First-principles data

| Formula | Symmetry | System | Theory | Remark | Result | observed |
|---|---|---|---|---|---|---|
| B4Fe3Ni2 | #71 | - | a learned potential, quasi-harmonic to first order, on a structure that the potential relaxed and DFT didn't | - | MLIP-predicted c-axis CTE at 300 K 12.3 ppm/K | - |
| Ba7HfO21Sn6 | #166 | - | HSE06 | - | net magnetization 0.00 μ_B/atom | - |
| Li2ThF6 | Fm-3m | - | r²SCAN | - | net magnetization 0.00 μ_B/atom | - |
| AgCaMg2 | #63 | wavelength: 350, thickness: 10 | GGA-PBEsol | - | minimum ħω_p over polarizations 4.00 eV; ratio of the second-largest to the largest principal plasma energy 1; power reflection coefficient at 350 nm 62 %; Q_LSP (−ε′/ε″) at 350 nm 1.42; L* value 89; red–green coordinate a* -3 | - |
| BaY2O4 | Pnma | - | r²SCAN | - | net magnetization 0.00 μ_B/atom | - |
| HfO6Sr2Zr | #87 | - | r²SCAN | - | ion-clamped dielectric constant 4.17; lowest optical phonon frequency at Γ -79 cm-1; highest phonon frequency at Γ with the non-analytical term correction 819 cm-1 | - |
| Ga3Yb | #194 | - | r²SCAN | - | net magnetization 0.00 μ_B/atom | - |
| O2S4Ti3 | #12 | - | r²SCAN | without LO-TO splitting | maximum zone-center phonon frequency (no LO-TO splitting) 872 cm-1 | - |
| HoCCl | C2/m | - | r2SCAN+rVV10 | 4f levels left out | calculated E_gap 0.00 eV | - |
| InI | Fm-3m | - | optB86b-vdW | - | formation enthalpy -0.45 eV atom⁻¹ | InI (Cmcm): formation enthalpy -116.3 kJ/mol, or -0.6027 eV/atom (298 K) |
| O8Rb3Ta | #121 | - | r²SCAN | - | average volume per atom 16.7 Å3/atom | volume 16.76 Å³/atom (diffraction) |
| Bi2Li3Pd2 | #115 | - | r²SCAN | - | formation enthalpy -0.50 eV atom⁻¹ | - |